formula & space group & theory & result & measured \\
\hline
CrCl$_{3}$ & R$\bar{3}$ & PBE & volume 26.8 A^3/atom & CrCl3 (P3212): volume 22.60 Å³/atom (diffraction) \\
LiMo$_{4}$S$_{8}$ & P$\bar{6}$m2 & r2SCAN & volume 19.2 A^3/atom & - \\
Cs2HgPdCl6 & I4/mmm & PBE & volume 32.2 A^3/atom & volume 30.03 Å³/atom (diffraction) \\
Ru$_{2}$ZrGe & Fm$\bar{3}$m & r2SCAN & volume 15.2 A^3/atom & - \\
CuGaI4 & I-4 & r2SCAN+D4 & ρ 4.92 g/cm^3; energy relative to the most stable decomposition products -26 meV per atom & - \\
TaRhPt & Ama2 & r2SCAN & ρ 17.00 g/cm^3; energy relative to the most stable decomposition products 61 meV per atom; cohesive energy per atom 7.02 eV atom⁻¹; total DOS at the Fermi energy 0.54 per eV per atom & - \\
Be$_{2}$PdS$_{3}$ & P4$_{2}$/mmc & HSEsol & volume 15.4 A^3/atom & - \\
Pd4In3Al & Pm-3m & r2SCAN & formation energy per atom -0.29 eV atom⁻¹ & - \\
SrPdSn$_{2}$Bi & I4mm & r2SCAN & ρ 7.63 g/cm^3; energy relative to the most stable decomposition products 79 meV per atom; cohesive energy per atom 3.47 eV atom⁻¹; total DOS at the Fermi energy 0.20 per eV per atom & - \\
Al$_{17}$Mo$_{4}$S$_{32}$ & Cmm2 & r2SCAN & theoretical band-gap energy 0.28 eV & - \\
MnTi$_{2}$Br$_{6}$ & P$\bar{3}$1m & r2SCAN+U+rVV10 & volume 27.1 A^3/atom & - \\
PbNiF$_{8}$ & R$\bar{3}$ & r2SCAN & magnetization M 0.00 Bohr magnetons per atom & - \\
Co2NbGa & Fm-3m & PBE & volume 13.2 A^3/atom & volume 13.17 Å³/atom (diffraction) \\
MgSiF$_{6}$ & P312 & G0W0@r2SCAN & lowest direct r2SCAN+G0W0 bandgap 13.79 eV; energy of the minimum direct gap above E$_{g}$ in r²SCAN-based G₀W₀ 0.18 eV & - \\
Eu2NiCuAs2 & Pc & r2SCAN & bulk modulus 79 GPa & - \\
Ce$_{3}$InP & Pm$\bar{3}$m & PBE & magnetization M 0.50 Bohr magnetons per atom & - \\